First-principles data

HISS gives a neutral $\mathrm{V_{Ta}}$ center in cubic Co$_4$FeTa (space group F$\bar{4}$3m, cubic) (24-atom simulation cell) a near-Fermi-level density of states (DOS, window half-width ≈ 0.4 eV) of 0.368 states/eV per atom, a spin polarization near the Fermi level of -30.77 %, a net spin magnetic moment per cell of 39.64 μB and a maximum spin magnetic moment on a single atom of 3.120 μB.

PBEsol predicts that rhombohedral Nb$_8$Na$_3$K$_3$P$_5$O$_{35}$ (space group R32, rhombohedral) has an a-axis length of 9.008 Å and a c-axis length of 30.38 Å. When it is measured, a = 8.961, c = 30.204 Å (diffraction).

HSE06 gives a neutral Ti-on-Si antisite (next to 2 Ir and 7 Ti) in Ti3Ir2Si3 (space group Cmcm) (48-atom cell, from the pure elements) (remark: doubtful: it includes the strain energy of another functional's geometry) a defect formation energy of 2.09 eV.

rVV10 predicts that an isolated sheet of monoclinic WNbS$_2$Se$_2$ (space group C2/m, monoclinic) (thickness of 2 layers) has a cleaving energy of 0.49 J m-2.

LDA predicts that Mg substituting for W in hexagonal WC (space group P-6m2) (6.25% Mg) has a near-Fermi-level density of states (DOS, window half-width ≈ 0.4 eV) of 0.311 states/eV per atom.

AM05 predicts that orthorhombic AgRbO$_2$ (space group Cmcm, orthorhombic) has a formation energy per atom of -0.72 eV atom⁻¹.

AM05 gives the (101) facet of tetragonal Zn$_5$Zr$_4$Ca (space group P4/mmm, tetragonal) (13.2 Å thin film) (remark: doubtful: it includes the strain energy of another functional's geometry) a surface formation energy of 1.94 J m-2.

PBEsol gives monoclinic SnPb$_2$CaTeS$_3$ (space group Pm, monoclinic) a transverse elastic wave velocity in the polycrystal of 2.009 km s⁻¹ and a θ$_D$ from elastic constants of 222.8 K.

PBEsol gives a $\mathrm{Sc_{Zr}}$ center (next to 3 S and 3 Se) in a sheet of TiZr$_2$S$_3$Se$_3$ (site fraction 1/6) (remark: doubtful) an energy of substitution of -0.03 eV.

rev-vdW-DF2 gives Nb2W2Se5Te3 (space group P1) a near-Fermi-level density of states (DOS, window half-width ≈ 0.4 eV) of 0.577 states/eV per atom.

r2SCAN+D3(BJ) gives a neutral $\mathrm{H_{i}}$ center in rhombohedral SnSr$_2$I$_6$ (space group R$\bar{3}$m, rhombohedral) (36 atoms per supercell, pure elements as reference) a defect formation energy of 2.00 eV.

EAM (force field) gives orthorhombic Mo$_{10}$WTi$_3$Ta$_2$ (space group Pmmm, orthorhombic) a G$_H$ of 100.4 GPa, a Young's modulus (Voigt–Reuss–Hill average) of 262.3 GPa, a frequency of the highest optical mode at Γ in the computed cell of 301.1 cm-1, a ΔE$_{mix}$ vs. P42/mmc TaW$_2$Mo$_5$ and P42/mmc TaTi$_2$Mo$_5$ of 6.537 meV per atom, a ν$_H$ of 0.306 and an aggregate compressional wave velocity V$_P$ of 5.831 km s⁻¹.

HSE12 gives the (001) facet of orthorhombic Ag$_3$Au$_4$La$_2$ (space group Fmmm, orthorhombic) (21.7 Å thin film) a calculated band gap E$_g$ of 0.00 eV.

r2SCAN predicts that a neutral Ti vacancy (5-fold site) in BaTi4O6 (space group P4/mmm) (33-atom cell) has a near-Fermi-level density of states (DOS, window half-width ≈ 0.4 eV) of 0.356 states/eV per atom.

MACE-MPA-0 (machine-learned potential) predicts that the (100) facet of tetragonal CuMoTi$_6$ (space group I4/mmm, tetragonal) (8.6 Å thin film) has a surface formation energy of 1.76 J m-2.

MN12-SX predicts that a neutral C interstitial in RbC3O3 (space group C2/m) (28-atom cell) (remark: doubtful) has a calculated max. energy gap near E$_F$ of 0.917 eV.